Calculated properties

We ran HSE on EuZn2As2 in P-3m1 and found that its computed VBM–CBM gap is 0.5 eV. Experimentally, it has a band gap of 1.12 eV (single crystal, 300 K, absorption edge in infrared reflectivity and transmission). We ran HSE on InSb$_3$Te$_6$ in P2$_1$/m and found that its computed VBM–CBM gap is 0.3 eV. When BaH6F8 in P-62c is calculated with HSE, the computed VBM–CBM gap is 10.1 eV. When CaLaRu2Ge2 in P4mm is calculated with r²SCAN, the computed VBM–CBM gap is 0.0 eV. When GaPt$_3$La$_2$Ge$_4$ in P-4m2 is calculated with r²SCAN, the computed VBM–CBM gap is 0.0 eV. When WSnF$_5$ in C2/c is calculated with HSE, the computed VBM–CBM gap is 2.8 eV. When SrF in Fddd is calculated with HSE, the computed VBM–CBM gap is 0.0 eV. We ran HSE on Ac3Cu2CoO9 in P-3m1 and found that its computed VBM–CBM gap is 0.5 eV. When Al$_2$ZnS$_4$ in I-42m is calculated with HSE, the computed VBM–CBM gap is 4.1 eV. Experimentally, Al2ZnS4 (spinel, Fd-3m) has a band gap of 3.42 eV. We ran r²SCAN on Y$_6$S$_5$ in C2/m and found that its computed VBM–CBM gap is 0.0 eV. When CeEu2B2N4 in Immm is calculated with HSE, the computed VBM–CBM gap is 0.0 eV. We ran r²SCAN on La2Ni4InP3 in P-4m2 and found that its computed VBM–CBM gap is 0.0 eV. We ran HSE on face-centered cubic Pt and found that its computed VBM–CBM gap is 0.0 eV. In the lab, it shows a band gap of 0 eV (a metal, no gap). We ran HSE on SnPuCsCl$_6$ in C2 and found that its computed VBM–CBM gap is 3.5 eV. When Ca$_4$N$_2$S in Cmcm is calculated with HSE, the computed VBM–CBM gap is 1.9 eV. We ran r²SCAN on SnAl$_2$SrSi in P3m1 and found that its computed VBM–CBM gap is 0.0 eV. We ran HSE on PtAlO2 in P63/mmc and found that its computed VBM–CBM gap is 0.0 eV. When Pt$_2$NiCuO$_6$ in Cmmm is calculated with HSE, the computed VBM–CBM gap is 2.2 eV. We ran r²SCAN+rVV10 on GaPd$_2$Te$_3$ in P-3m1 and found that its computed VBM–CBM gap is 0.0 eV. When RhBa$_6$Te$_2$I$_3$ in C2/m is calculated with HSE, the computed VBM–CBM gap is 0.0 eV. When IrBaB in P4/nmm is calculated with r²SCAN+rVV10, the computed VBM–CBM gap is 0.0 eV. When Ac$_2$PrCs$_3$Se$_6$ in C2/m is calculated with HSE (remark: 4f levels left out), the computed VBM–CBM gap is 3.0 eV. When RbNaZn2Br6 in C2/c is calculated with HSE, the computed VBM–CBM gap is 4.7 eV. When Ga$_5$Y$_3$SiO$_{14}$ in P3 is calculated with HSE, the computed VBM–CBM gap is 5.5 eV.